Simulation summary

| Compound | Symmetry | Functional | Remark | Result | expt. |
|---|---|---|---|---|---|
| fluorite CaF2 | - | PBE0 | - | calculated E_gap 10.13 eV | band gap = 12.0 eV (fluorite) |
| wolframite-type WMgO4 | - | HSEsol | - | enthalpy of formation -2.52 eV/atom | formation enthalpy = -1518 kJ/mol, or -2.622 eV/atom |
| alpha-BiB3O6 | - | RPBE | it relaxed far from the starting structure | bulk modulus K 47 GPa | bulk modulus = 38 GPa (high-pressure powder XRD) |
| triclinic Ag2KSbS3 | P-1 | HSE06+D3 | - | enthalpy of formation -0.53 eV/atom | - |